Computed values

SnGe (space group F-43m) by DFT (PBEsol) -> E_form 0.02 eV per atom
Y2Sc5GaN8 (space group P4/mmm), under biaxial strain of +1% in the (001) plane by SevenNet-l3i5 (machine-learned potential) -> lowest ω_opt(Γ) (< 0 if imaginary) -117.3 1/cm
O3-sodium cobalt oxide, [1-100] axis strained uniaxially by +1% by DFT (PBEsol) -> V/N 9.3 Å3/atom
Sn2HfRuO6 (space group C2/m) by DFT (PBE) -> E_form -1.64 eV per atom
InBAsP (space group Pmn21) by PET-OMat-S (machine-learned potential) -> V/N 19.3 Å3/atom
TaNbCSi (space group R3m) by DFT (PBEsol) -> V/N 13.9 Å3/atom
WS2 (tungsten disulphide), two-dimensional (2D) nanosheet by HSE06 hybrid DFT (remark: doubtful: this k-mesh is coarse for a metal) -> workfunction 4.76 eV
FeSbAs (space group Pmn21), -0.5% biaxial strain in the (001) plane by PET-OMAD-S (machine-learned potential) -> lowest ω_opt(Γ) (< 0 if imaginary) 94.53 1/cm
LaRh3Ga2 (space group P6/mmm), -2% biaxial strain in the (0001) plane by DFT (PBE) (remark: doubtful: the k-mesh, or the interpolation on it, may be too coarse) -> mean density of states in a window of roughly ±0.2 eV centred on EF 0.598 states/eV per atom
TiTa3Mo4 (space group Cmm2), under biaxial strain of +0.5% in the (010) plane by r2SCAN meta-GGA -> longest Mo bond length in the first coordination shell 3.235 Å, strain perpendicular to the (010) plane -0.613 %
KLaZr2O6 (space group Fm-3m) by AM05 -> average electron effective mass 2.43 m₀
CuFe2Se4 (space group Fd-3m) by DFT-LDA -> crystallographic density Dx 7.018 g/cm3, average nearest-neighbor distance ⟨dNN⟩ 2.307 Å, a 9.760 Å, mean distance d_avg of the 6 nearest atoms from the Fe site 2.340 Å
hexagonal niobium diboride, under biaxial strain of +2.4% in the (0001) plane by optB88-vdW -> mean density of states in a window of roughly ±0.2 eV centred on EF 0.348 states/eV per atom, ⟨vF⟩ 7.869 10⁵ m/s, E(ε) − E(0) 16.82 meV/atom, mean in-plane stress (negative in compression) 11.74 GPa
rock-salt ZrS (space group Fm-3m) by DFT-LDA (remark: doubtful: it includes the strain energy of another functional's geometry) -> E_form -1.66 eV per atom
CaSrTi2O6 (space group Fm-3m) by DFT (PBEsol) -> calculated band gap 1.87 eV
K2Zn3P2I2 (space group Ima2) by DFT (PBEsol) (remark: doubtful: it includes the strain energy of another functional's geometry) -> E_form -0.63 eV per atom
SnVN2F2 (space group Pm) by DFT (PBEsol) -> E_form -1.20 eV per atom
ScAl7N8 (space group Cm) by MACE-MPA-0 (machine-learned potential) -> V/N 11.1 Å3/atom
Mg2SSe (space group R-3m), under biaxial strain of -1.2% in the (11-20) plane by mBJ -> hole eff. mass (directional harmonic avg.) 0.498 m₀
Ca2NiMoO6 (space group Fm-3m) by DFT (PBEsol) -> E_form -2.21 eV per atom
Cu2CoPtAl4 (space group Cmmm) by r2SCAN meta-GGA -> crystallographic density Dx 7.842 g/cm3, average nearest-neighbor distance ⟨dNN⟩ 2.528 Å, a 5.914 Å, b 11.71 Å, c-axis lattice parameter 2.990 Å, mean distance d_avg of the 14 nearest atoms from the Cu site 2.737 Å
CrNbO4 (chromium orthoniobate) (space group Pmn21) by DFT (PBEsol) -> G_VRH 56.00 GPa, isotropic Young's modulus in the Voigt–Reuss–Hill (VRH) scheme 139.1 GPa, largest local spin magnetic moment μ_spin 2.176 Bohr magnetons; vs experiment: CrNbO4 (alloy, P42/mnm): shear modulus = 100 GPa, Young's modulus = 253 GPa
Ti3NbC4 (space group P-43m), [110] axis strained uniaxially by +1% by SevenNet-l3i5 (machine-learned potential) -> E(ε) − E(0) 0.550 meV/atom, σ (uniaxial, tension positive) 1.299 GPa
spinel magnesium thioaluminate, +1% (001) biaxial strain, out-of-plane dimension fixed by HSE06 hybrid DFT -> calculated band gap 3.46 eV; vs experiment: unstrained MgAl2S4 (Pnma): band gap = 4.14 eV (single crystal, 300 K, optical energy gap)